Formula, Symmetry, Case, experimental value, Theory, Theoretical E_g [eV]
RbGeF2Cl, P2_1/m, -, -, DFT-HSE06, 4.8
ordered W0.5Mo0.5SSe, P2/m, -, "W0.5Mo0.5SSe (alloy, P63/mmc): optical gap = 1.74 eV (nanostructure, UV-Vis absorbance)", r2SCAN+D3(BJ)-ATM+SOC, 0.9
BeZn3Se4, R3m, "(11-20) surface, 9.7 Å thin film", -, DFT-PBEsol, 2.1
Ba2Ag2Cu2Se3S, Cm, -, -, r2SCAN+SOC, 1.4